Simulation summary

[hybrid DFT (HSE06)] Ti2Mo5 (I4/mmm): volume = 15 Å³/atom
[DFT (r2SCAN)] TlMgSbBr6 (P312), at p = 0.5 GPa: volume = 34 Å³/atom
[hybrid DFT (HSE06)] TiSn3S7Se (R3m), uniaxially strained by -1% along [0001] (remark: doubtful): hole mass (harmonic mean over directions) = 0.958 m_e
[DFT (r2SCAN)] Pb2Mg3S4Se (R3m): volume = 28 Å³/atom
[r2SCAN+rVV10] C4H6N6O3 (C2/c): volume = 9 Å³/atom [measured: volume 9.76 Å³/atom (100 K, diffraction)]
[DFT (r2SCAN)] Sr-Pd-In compound SrPd2In (Pmma): density of states within about 0.2 eV of the Fermi level = 0.378 states/eV per atom
[hybrid DFT (HSE06)] RbPbGeO3F (P-6m2): formation energy = -1.6 eV/atom
[DFT (PBEsol)] Ti-V-Pd compound TiVPd4 (C2/m): density of states within about 0.2 eV of the Fermi level = 0.904 states/eV per atom, shear modulus (Hill average) = 72.55 GPa, Young's modulus (Hill average) = 194.8 GPa, Poisson's ratio (Hill average) = 0.342, longitudinal speed of sound in a polycrystal = 5.455 km/s, transverse speed of sound in a polycrystal = 2.671 km/s